Calculated properties

formula, space group, system, functional, remark, result, experiment
HfTiN2, P4/mmm, -, revPBE, -, density of states within about 0.2 eV of the Fermi level 0.436 states/eV per atom; mean Fermi velocity 6.990 10⁵ m/s, -
Mo2W2TiHf, "Imm2, orthorhombic", +2% biaxial strain in the (001) plane, AM05, -, density of states within about 0.2 eV of the Fermi level 0.501 states/eV per atom, -
BiInLiCl, "P-6m2, hexagonal", -, RPBE, doubtful, density of states within about 0.2 eV of the Fermi level 0.892 states/eV per atom, -
Bi2Ag, "P6/mmm, hexagonal", -, r²SCAN, -, density of states within about 0.2 eV of the Fermi level 0.424 states/eV per atom; mean Fermi velocity 9.599 10⁵ m/s, -
Ag3Sb, "Pmm2, orthorhombic", +1% biaxial strain in the (100) plane, PW91, -, density of states within about 0.2 eV of the Fermi level 0.308 states/eV per atom, -
CuNi2Co, "P2/m, monoclinic", "-2.4% uniaxial strain along [010], other dimensions held", GGA-PBEsol, -, "density of states within about 0.2 eV of the Fermi level 1.274 states/eV per atom; mean Fermi velocity 2.436 10⁵ m/s; spin polarisation near the Fermi level -70.60 %; largest spin moment on one atom 1.601 μB; energy relative to the unstrained cell 7.973 meV/atom; uniaxial stress, positive in tension -10.34 GPa", -
GeSiCSn, Cm, +3% biaxial strain in the (001) plane, PBE+D3(BJ), -, density of states within about 0.2 eV of the Fermi level 0.088 states/eV per atom, -
TaWCo6, P4/mmm, -1.2% uniaxial strain along [110], GGA-PBEsol, -, density of states within about 0.2 eV of the Fermi level 0.970 states/eV per atom; largest spin moment on one atom 0.000 μB, -
L10 FeNi, "P4/mmm, tetragonal", started as Cmmm, GGA-PBE, -, density of states within about 0.2 eV of the Fermi level 0.632 states/eV per atom; mean Fermi velocity 4.505 10⁵ m/s; spin polarisation near the Fermi level -47.38 %; largest spin moment on one atom 2.651 μB; energy relative to the CuPt type structure -69.08 meV/atom, "Fe0.5Ni0.5 (alloy, Fm-3m): ordered moment 2.6 μB (for Fe, neutron diffraction and magnetometry)"
Ti2NCl, P-6m2, -, LDA, -, density of states within about 0.2 eV of the Fermi level 0.503 states/eV per atom; mean Fermi velocity 2.698 10⁵ m/s, -
rock-salt VC, Fm-3m, at 10 GPa, optB88-vdW, -, density of states within about 0.2 eV of the Fermi level 0.561 states/eV per atom; mean Fermi velocity 4.660 10⁵ m/s, -
TaNb4C5, C2/m, -, GGA-PBE, -, density of states within about 0.2 eV of the Fermi level 0.347 states/eV per atom, -
Ni2PbO3, "Cmmm, orthorhombic", at 4 GPa, r²SCAN, -, density of states within about 0.2 eV of the Fermi level 0.396 states/eV per atom; spin polarisation near the Fermi level -34.92 %; largest spin moment on one atom 0.566 μB, -
CuLi3, "Pm-3m, cubic", on the lattice of Au3Cu, GGA-PBEsol, -, density of states within about 0.2 eV of the Fermi level 0.379 states/eV per atom; mean Fermi velocity 6.229 10⁵ m/s, -
Pd5CoI2, -, 2D form, r²SCAN, -, density of states within about 0.2 eV of the Fermi level 0.824 states/eV per atom; spin polarisation near the Fermi level -46.67 %; largest spin moment on one atom 2.468 μB, -
MnPTe3, -, 2D form, r²SCAN, -, density of states within about 0.2 eV of the Fermi level 0.116 states/eV per atom; spin polarisation near the Fermi level 16.76 %; mean in-plane Young's modulus of the sheet 44.62 N/m; largest spin moment on one atom 4.461 μB, -
PtIrReV, "Pmm2, orthorhombic", -1.5% biaxial strain in the (001) plane, GGA-PBE, -, "density of states within about 0.2 eV of the Fermi level 0.571 states/eV per atom; mean Fermi velocity 4.348 10⁵ m/s; energy relative to the unstrained cell 14.04 meV/atom; mean in-plane stress, positive in tension -10.48 GPa", -
NbSb2, C2/m, -3.6% biaxial strain in the (010) plane, GGA-PBE, -, "density of states within about 0.2 eV of the Fermi level 0.205 states/eV per atom; energy relative to the unstrained cell 42.42 meV/atom; mean in-plane stress, positive in tension -8.377 GPa", -
Ag3Pt, Pm-3m, +1.5% biaxial strain in the (001) plane, MS2, doubtful, density of states within about 0.2 eV of the Fermi level 0.287 states/eV per atom, -
Co3YB2, "P6/mmm, hexagonal", -, GGA-PBE, -, density of states within about 0.2 eV of the Fermi level 0.556 states/eV per atom, -
Co2Mn2N, "Cmmm, orthorhombic", +4.5% shear strain between [010] and [100], GGA-PBEsol, -, density of states within about 0.2 eV of the Fermi level 0.733 states/eV per atom; spin polarisation near the Fermi level 37.97 %; largest spin moment on one atom 2.064 μB; energy relative to the unstrained cell 5.939 meV/atom; shear stress 4.252 GPa, -
MnCoNiAl, P4mm, +2.25% shear strain between [110] and [001], GGA-PBE, -, density of states within about 0.2 eV of the Fermi level 0.482 states/eV per atom; spin polarisation near the Fermi level 31.76 %; largest spin moment on one atom 3.088 μB, -
NiI2, "R-3m, rhombohedral", at 3 GPa, rev-vdW-DF2, -, density of states within about 0.2 eV of the Fermi level 0.816 states/eV per atom; mean Fermi velocity 2.641 10⁵ m/s; spin polarisation near the Fermi level 6.00 %; largest spin moment on one atom 1.017 μB, "NiI2 (R-3m) at ambient pressure: ordered moment 1.6 μB (for Ni, 4.2 K, neutron diffraction)"
TaTiO4, "I-4m2, tetragonal", at 12 GPa, RPBE, -, density of states within about 0.2 eV of the Fermi level 0.483 states/eV per atom, -